We ran r2SCAN on La<sub>2</sub>PdCu<sub>3</sub> in Fmmm and found that its ΔH<sub>f</sub> is -0.4 eV/atom.

We ran r2SCANh on Hg<sub>3</sub>CdTe<sub>4</sub> in P-43m and found that its volume per atom is 35 Å^3/atom.

We ran r2SCANh on a neutral O vacancy in ZnNiSi2O6 in C2/c and found that its vacancy-induced change in total magnetic moment is 0.00 μB.

We ran RPBE on the (1 0 0) facet of Ni<sub>2</sub>Zn<sub>3</sub>Ge in Fd-3m (remark: on the Zn side of (100), next to Ni and Zn) and found that its E<sub>a</sub>(N<sub>2</sub>(g) dissociative adsorption, RPBE) is 3.20 eV, its E<sub>ads</sub>(dissociated N<sub>2</sub>, adjacent fragments, RPBE) is 2.17 eV and its RPBE transition-state energy for N<sub>2</sub> dissociation is 3.197 eV.

Measurements on GeSe3 (amorphous) find an optical gap of 2.12 eV (film, evaporated, annealed at 250 C, Tauc plot). We ran optB86b-vdW on GeSe<sub>3</sub> in P2<sub>1</sub>/m and found that its theoretical electronic band gap is 0.0 eV.

We ran r2SCAN+rVV10 on AgIn2AlSb2Te2 in P-4m2 and found that its volume per atom is 33 Å^3/atom.

When Ti<sub>8</sub>O in P-3m1 is calculated with r2SCAN, the net magnetic moment μ is 0.0 μB/atom.

We ran r2SCAN on Mn at an interstitial site (Mn<sub>i</sub>) in ZrNi<sub>2</sub>Si<sub>2</sub> in I4/mmm and found that its change in total magnetic moment of the cell on adding one Mn atom is 4 μB.

We ran RPBE on the (0 1 0) facet of CrB-type ZrSi (slab: large) and found that its RPBE-calculated chlorine adsorption energy ΔE_Cl* is -2.08 eV.

We ran r2SCAN+U on Mn<sub>16</sub>SnSi<sub>15</sub>O<sub>48</sub> in P1 and found that its modulus of rigidity is 48 GPa and its E is 123 GPa.

When Gd8BiAl7O24 in P-1 is calculated with r2SCAN, the volume per atom is 11 Å^3/atom.

We ran GW (G₀W₀@r2SCAN) on Li<sub>2</sub>PbGeO<sub>4</sub> in I-42m (start: r²SCAN) and found that its theoretical electronic band gap is 4.6 eV.

When the (1 3 0) facet of Ti<sub>4</sub>BN<sub>2</sub> in Cmcm is calculated with r2SCAN, the electron work function is 3.8 eV.

When Cs<sub>2</sub>Mn<sub>3</sub>S<sub>4</sub> in Ibam is calculated with r2SCAN+rVV10, the B<sub>0</sub> is 32 GPa.

When interstitial H in Dy3S2Cl5 in Pnma is calculated with the study of a defect (r2SCAN+rVV10, against HSE06's band edges), the ΔE<sub>f</sub> of the defect at midgap under optimal growth conditions for its formation is 1.68 eV.

We ran r2SCAN+rVV10 on MgSiAsP in I2<sub>1</sub>2<sub>1</sub>2<sub>1</sub> and found that its CBM effective mass is 0.36 m_e.

When In<sub>2</sub>GeTe in I-42d is calculated with HSE06, the volume per atom is 33 Å^3/atom.

When Cs<sub>2</sub>NiO<sub>2</sub> in I4/mmm is calculated with r2SCAN+U+rVV10, the modulus of rigidity is 11 GPa and the E is 28 GPa.

We ran r2SCAN on U<sub>2</sub>Al<sub>3</sub>Si in R-3m and found that its net magnetic moment μ is 0.0 μB/atom.

We ran r2SCAN+rVV10 on Sm<sub>2</sub>Rh<sub>2</sub>Cu in Immm (remark: 4f moments left out) and found that its net magnetic moment μ is 0.0 μB/atom.

We ran r2SCAN on the (0001) facet of Sc<sub>4</sub>CoNi<sub>2</sub> in R-3m (remark: on (0001), C next to Sc, H to Ni and Sc) and found that its dissociation barrier of adsorbed CH<sub>4</sub> (r2SCAN) is 0.85 eV, its CH<sub>4</sub> dissociation barrier starting from the gas-phase molecule at the r2SCAN level is 0.66 eV, its energy of dissociatively adsorbed CH<sub>4</sub> with adjacent fragments, using the r²SCAN functional is -0.35 eV and its r²SCAN transition state energy for dissociative chemisorption of CH<sub>4</sub> is 0.66 eV.

When a substitutional Co impurity at the Si site (Co<sub>Si</sub>) in monoclinic Cu<sub>2</sub>SiS<sub>3</sub> is calculated with r2SCAN, against HSE06's band edges, the donor level below the CBM is 1.86 eV, the acceptor level position above E<sub>v</sub> is 0.60 eV and the depth ΔE of the deepest defect level from the closer of E<sub>c</sub> and E<sub>v</sub> is 0.99 eV.

We ran r2SCAN+rVV10 on Ca<sub>2</sub>Zn<sub>5</sub>Ge in P2<sub>1</sub>/m and found that its net magnetic moment μ is 0.0 μB/atom.

When the (1 1 0) facet of Ca<sub>2</sub>AgGa<sub>7</sub> in P-4m2 is calculated with r2SCAN, the surface energy σ is 0.9 J/m^2.

In experiments on W (bcc, Im-3m), the bulk modulus is 308 GPa. We ran PBEsol on W in Pm-3n and found that its B<sub>0</sub> is 318 GPa.

In the lab, Cd0.5Ca0.5O (alloy, Fm-3m) shows an optical gap of 2.83 eV. When CaCdO<sub>2</sub> in Pnma is calculated with HSE06, the theoretical electronic band gap is 2.9 eV.

We ran r2SCAN on the (1 1 1) facet of V<sub>5</sub>SiC<sub>2</sub> in I4/mcm and found that its surface energy σ is 3.2 J/m^2.

In the lab, Sr2ZnWO6 (Fm-3m) shows a volume of 12.59 Å³/atom (diffraction). We ran HSE06 on tetragonal double perovskite Sr<sub>2</sub>ZnWO<sub>6</sub> and found that its volume per atom is 12 Å^3/atom.

When the (20-23) facet of Ta<sub>2</sub>V<sub>3</sub>Si in P6<sub>3</sub>/mmc is calculated with PBEsol, the surface energy σ is 3.0 J/m^2.

Experiment gives ZrNbP (Pnma) a volume of 17.08 Å³/atom (diffraction). When ZrNbP in Pnma is calculated with r2SCAN, the volume per atom is 17 Å^3/atom.

When the (01-18) facet of Ti<sub>4</sub>C<sub>2</sub>ON in R-3m is calculated with RPBE, the RPBE-calculated nitrogen adsorption energy ΔE_N* is -0.39 eV.

When Rb2Sn2O3 in R-3m is calculated with r2SCAN+rVV10, the modulus of rigidity is 24 GPa and the E is 59 GPa.